DFT results

We ran DFT (r2SCAN) on MgCdTe2 (space group P-4m2) and found that its lattice thermal conductivity along the most conductive direction at 300 K (BTE, r2SCAN) is 6.25 W/(m K). When monoclinic Zn$_{3}$Se$_{2}$S (space group Cc) is calculated with r2SCAN with the gap of HSE06, with independent particles, the n$_{max}$ at 532 nm is 2.60. When cobalt ludwigite (Co$_{3}$O$_{2}$(BO$_{3}$)) is calculated with hybrid DFT (HSE06), the average volume per atom is 9.1 Å³ per atom. In experiments on Co3O2(BO3) (Pbam), the volume is 9.17 Å³/atom (diffraction). We ran hybrid DFT (HSE06) on triclinic Nb$_{2}$Te$_{4}$O$_{13}$ (space group P$\bar{1}$) and found that its calculated bandgap energy is 3.86 eV.